Calculated properties

## Ba2PtAu in Amm2, #38, at a pressure of 3 GPa
HSE06 results
calculated VBM–CBM gap: 0.00 eV

## WHfSe3Te in P3m1, #156, same cell size and shape as WTiSe3Te
rVV10 results
calculated VBM–CBM gap: 0.00 eV

## BiSbV2O8 in P2
r²SCANh results
calculated VBM–CBM gap: 3.51 eV

## Sr2AgCuAs2 in P-6m2, #187
LDA results
calculated VBM–CBM gap: 0.00 eV

## SrPb5Te6 in C2/m, #12, (010) biaxial strain, ε = +3%
DD-RSH-CAM results
calculated VBM–CBM gap: 1.40 eV

## SnGe7 in P-4m2
HSE06 results
calculated VBM–CBM gap: 0.24 eV
experiment: SnGe7 (alloy, Fd-3m): band gap 0.44 eV (film, 295 K, micro-photoluminescence peak of the direct band-edge emission)

## Cu2ZnSnSe3S in Cm, #8
r²SCAN0 results
calculated VBM–CBM gap: 1.74 eV
experiment: Cu2ZnSn(S0.25Se0.75)4 (alloy, kesterite, I-4): optical gap 1.1 eV (film, solar cell absorber, S/(S+Se) ratio by EDS, external quantum efficiency)

## Ag2ZnGeSe3S in Cm, #8
B3LYP results
calculated VBM–CBM gap: 1.22 eV

## Nb6Cu3Ag in Amm2, #38, (010) biaxial strain, ε = -1.5%
r²SCAN results
calculated VBM–CBM gap: 0.00 eV

## Cu3VS3Se in R3m, #160
HSE06 results
calculated VBM–CBM gap: 1.94 eV

## Cd3Hg2ZnS6 in P3m1, #156
MS0 results
calculated VBM–CBM gap: 0.63 eV

## delafossite silver indium oxide in R-3m, #166
WC results
calculated VBM–CBM gap: 0.25 eV
experiment: band gap 1.92 eV (α, delafossite)

## In7P2As2Sb3 in R3m, #160, +2.4% [0001] uniaxial strain, lateral dimensions fixed
HSE06 results
calculated VBM–CBM gap: 0.00 eV

## ordered Sn0.5Ge1.5C in Cm, #8, at a pressure of 4 GPa
HSE12s results
calculated VBM–CBM gap: 0.00 eV

## MgSnGe2O6 in R3, #146
rVV10 results
calculated VBM–CBM gap: 1.96 eV

## ordered Si3Sn0.5Ge1.5C in Fmm2, #42
MS-PBEl results
calculated VBM–CBM gap: 0.36 eV

## β-beryllia
LDA+U results
calculated VBM–CBM gap: 7.38 eV
experiment: BeO (wurtzite, P63mc): band gap 10.6 eV

## ordered Zr0.5Ti1.5N in Imma, #74
HSE12+SOC results
calculated VBM–CBM gap: 0.00 eV

## In2Ga4PSb5 in P3m1, #156, same cell size and shape as In2Ga4PAs5
HSE06 results
calculated VBM–CBM gap: 0.35 eV

## YAl2Ga2N5 in R3m, #160
HSE06 results
calculated VBM–CBM gap: 3.14 eV

## Al4N3P in P-43m, #215
MVS results
calculated VBM–CBM gap: 0.31 eV

## CdMg3SeTe3 in Amm2
GW (G₀W₀@r²SCAN) results
calculated VBM–CBM gap: 2.74 eV

## MgAlGaSnAs4 in I-4
HSE06 results
calculated VBM–CBM gap: 1.50 eV

## LuGa2N3 in Imm2, #44
DD-PBE0 results
calculated VBM–CBM gap: 2.93 eV

## InS in Pnnm
r²SCAN results
calculated VBM–CBM gap: 1.79 eV
experiment: band gap 1.9 eV (orthorhombic)

## BaMg2Au2 in I4/mmm, #139
HSE12s results
calculated VBM–CBM gap: 0.00 eV

## NaHO in Cmc21, #36
evGW0@r²SCAN results
calculated VBM–CBM gap: 7.17 eV

## GaBNP in Pmc21
GW (G₀W₀@r²SCAN) results
calculated VBM–CBM gap: 1.44 eV

## BaAlGaSe4 in Ama2, #40, uniaxial strain ∥ [001]: -1.5%
DD-RSH-CAM results
calculated VBM–CBM gap: 3.98 eV

## YFe2Ge2 in I4/mmm, #139
HSE06 results
remark: doubtful: it relaxed to a cell whose proportions differ from the given one's by over 8%
calculated VBM–CBM gap: 0.00 eV
experiment: band gap 0 eV (a metal, no gap)

## InAl2P2As in I-4m2, #119, uniaxial strain ∥ [110]: -2.4%
PBEsol results
calculated VBM–CBM gap: 1.19 eV

## Be2CdZn2S5 in R3m, #160, at a pressure of 12 GPa
HSE06 results
calculated VBM–CBM gap: 3.02 eV